[MS-B86bl] BaSr3O4 (space group No. 221), at 2 GPa: volume = 18 Å3/atom
[r²SCAN] Hg5STe4 (space group Imm2): volume = 33 Å3/atom
[GGA-PBEsol] IrSi2 (space group Cmce): resistivity ρ at 300 K = 16 μΩ-cm
[r2SCAN+rVV10] Ca2Sb2O7 (calcium pyroantimonate) (space group No. 2): volume = 15 Å3/atom [experiment: Ca2Sb2O7 (Fd-3m): volume 12.27 Å³/atom (diffraction)]
[GGA-PBEsol] MgCd3Se4 (space group No. 25): calculated smallest valence-to-conduction band gap at the same k-point = 0.919 eV
[GGA-PBEsol] VCu (space group P4/mmm): ΔEf = 0.1 eV atom⁻¹
[GGA-PBEsol] ZnAlPSe (space group No. 160) (remark: without LO-TO splitting): highest-frequency Γ mode without LO–TO splitting = 434 1/cm
[HSE] Hg2Zn3S2Te3 (space group No. 160), -1% biaxial strain in the (10-10) plane: total energy per atom referenced to zero strain = 1.604 meV atom⁻¹, average of the two in-plane principal stresses (tension taken as positive) = -0.908 GPa
[r²SCAN] Sc2S3 (scandium sesquisulfide) (space group No. 70) (remark: without LO-TO splitting): highest-frequency Γ mode without LO–TO splitting = 376 1/cm
[PET-OMAD-S (machine-learned potential)] CuScSn (space group No. 186): volume = 18 Å3/atom
[HSE] CsLiZrF6 (space group No. 149): volume = 19 Å3/atom
[r²SCAN] MgNi2Al (space group P4/mmm): density of states within about 0.2 eV of the Fermi energy = 0.536 states/eV per atom, mean magnitude of the group velocity on the Fermi surface = 4.835 10⁵ m/s
[HSE] Zr2TiCu (space group No. 123), +3% biaxial strain in the (100) plane (remark: without LO-TO splitting): highest-frequency Γ mode without LO–TO splitting = 224 1/cm
[N12] Ga4B2As3Sb3 (space group No. 156), +1% biaxial strain in the (0001) plane: volume = 23 Å3/atom
[GGA-PBEsol] Sc3AgIn2 (space group No. 123) (remark: without LO-TO splitting): highest-frequency Γ mode without LO–TO splitting = 210 1/cm
[r²SCAN] orthorhombic calcium metagermanate perovskite, -2.25% biaxial strain in the (100) plane: cell parameter a = 5.374 Å, lattice constant b = 7.281 Å, cell length c = 5.143 Å, crystal density = 5.304 g/cm3, nearest-neighbor distance averaged over all atoms = 1.957 Å, minimum first-shell distance around Ca = 2.286 Å [experiment: CaGeO3 (orthorhombic GdFeO3-type perovskite, Pnma): a = 5.261, b = 5.27, c = 7.447 Å (single crystal, 300 K, Pbnm setting, single-crystal X-ray diffraction, on the paper's own axes); unstrained CaGeO3 (perovskite, Pnma): density 5.17 g/cm³]
[r²SCAN] LiAlSn2O6 (space group No. 146) (remark: without LO-TO splitting): highest-frequency Γ mode without LO–TO splitting = 723 1/cm
[PET-OMAD-S (machine-learned potential)] CaNiC2 (space group Amm2): VRH shear modulus G = 74.22 GPa, modulus of elasticity (Hill average) = 185.3 GPa, Poisson's ratio (Voigt–Reuss–Hill average) = 0.248, longitudinal wave speed cL in a polycrystal = 7.298 km s⁻¹, aggregate shear-wave velocity VS = 4.224 km s⁻¹, Debye temperature derived from elastic moduli = 605.4 K
[r²SCAN] RuGa2 (space group No. 139), on the lattice of RuAl2: calculated E_gap = 0.0 eV [experiment: unstrained RuGa2 (Fddd): optical gap 0.85 eV (300 K, direct)]
[GGA-PBEsol] ScCo2Hf (space group Fm-3m): density of states within about 0.2 eV of the Fermi energy = 0.615 states/eV per atom, mean magnitude of the group velocity on the Fermi surface = 4.117 10⁵ m/s, spin polarization near EF = 13.79 %, maximum site-projected spin moment = 0.659 μ_B
[GGA-PBEsol] Cs3RbAs4H4 (space group No. 1), at 2 GPa: calculated E_gap = 0.3 eV
[r²SCAN] Ir2CuAl6 (space group No. 164): crystal density = 6.829 g/cm3, nearest-neighbor distance averaged over all atoms = 2.514 Å, cell parameter a = 4.101 Å, cell length c = 10.18 Å, average Ir-site bond length (8 nearest neighbors) = 2.526 Å
[r²SCAN] Rb2AgAuSe2 (space group No. 187) (remark: without LO-TO splitting): highest-frequency Γ mode without LO–TO splitting = 151 1/cm
[GGA-PBEsol] Y4CS3 (space group No. 139): volume = 19 Å3/atom
[WC] MoTiSi3C5 (space group P3m1): density of states within about 0.2 eV of the Fermi energy = 0.325 states/eV per atom
[GGA-PBEsol] Li2LaAlO4 (space group No. 121), +0.8% biaxial strain in the (110) plane: calculated smallest valence-to-conduction band gap at the same k-point = 4.786 eV
[r²SCAN] HfTi2 (space group No. 191): lowest ω_opt(Γ) (< 0 if imaginary) = 140.1 1/cm, e-ph resistivity at room temperature (I ∥ ab) = 51.41 μΩ-cm, phonon-limited electrical resistivity ρc at room temperature = 63.43 μΩ-cm, electron mean free path (EMFP) at room temperature = 3.923 nm
[GAM] BaPdPt2O6 (space group No. 65): Debye temperature derived from elastic moduli = 338.3 K
[GGA-PBEsol] ScInZr4N6 (space group No. 12): volume = 12 Å3/atom
[MACE-MPA-0 (machine-learned potential)] ScRuGa (space group No. 63): lowest ω_opt(Γ) (< 0 if imaginary) = 112.8 1/cm
[GGA-PBEsol] YScO2H2 (space group No. 115): calculated smallest valence-to-conduction band gap at the same k-point = 3.156 eV
[HSE] AgMn2InTe4 (space group No. 121), -0.75% biaxial strain in the (001) plane: lowest ω_opt(Γ) (< 0 if imaginary) = 39.01 1/cm